First-principles data

Hf3TaCN3 [Pmmm] / HSEsol / atomic volume 11.3 Å3/atom
CSi3 [P-6m2, #187], +1.5% biaxial strain in the (0001) plane / SCAN+rVV10 / atomic volume 15.1 Å3/atom
CaSe2SnSr2Te2 [P2/m, #10] / MACE-MPA-0 (machine-learned potential) / atomic volume 32.7 Å3/atom
N3Y4 [I4/mmm, #139] / vdW-DF2 / atomic volume 17.9 Å3/atom
LaNi2B2 [C2/c] / PBEsol / atomic volume 12.8 Å3/atom
AgMgSr [P4/nmm, #129] / HISS / atomic volume 29.7 Å3/atom
CuHfP [P-6m2, #187] / HISS+SOC / atomic volume 14.7 Å3/atom
Al3V2 [P4/m, #83] / PBEsol / atomic volume 14.1 Å3/atom
AlCLa3 [Pm-3m, #221] / HSE06 / atomic volume 28.5 Å3/atom
AlB3N4 [P-4m2, #115], +3.6% biaxial strain in the (001) plane / SG4 / atomic volume 7.2 Å3/atom
BiGeTe2 [R-3m, #166] / HSE06 / atomic volume 29.2 Å3/atom
CrNbO6Sr2 [C2/m, #12], +3% uniaxial strain along [010] / PET-OMat-S+D3(BJ) (machine-learned potential) (remark: not the ground state) / atomic volume 12.7 Å3/atom
AlGaInSb3 [Cmc21, #36] / PBEsol / atomic volume 30.7 Å3/atom
Li2MgSnTe4 [I-4, #82], at 2 GPa / HSE06 / atomic volume 30.7 Å3/atom
HfNi2Si2 [I4/mmm, #139], at 10 GPa / r²SCAN / atomic volume 12.7 Å3/atom
MgO [P3m1] / PBEsol / atomic volume 12.0 Å3/atom [observed: MgO (Fm-3m): volume = 9.28 Å³/atom (77 K, diffraction)]